First-principles data

compound & symmetry & system & functional & result & experiment \\
\hline
kotulskite (palladium monotelluride) & #194 & - & DFT (PBEsol) & V/N 21.0 Å^3/atom & volume 21.17 Å³/atom (diffraction) \\
Ga$_6$PSb$_5$ & #6 & Si at the Ga position (site 2 of 6), on 1 of 12 sublattice sites & DFT-LDA & DOS near E$_F$ (about ±0.4 eV) 0.098 states/eV per atom & - \\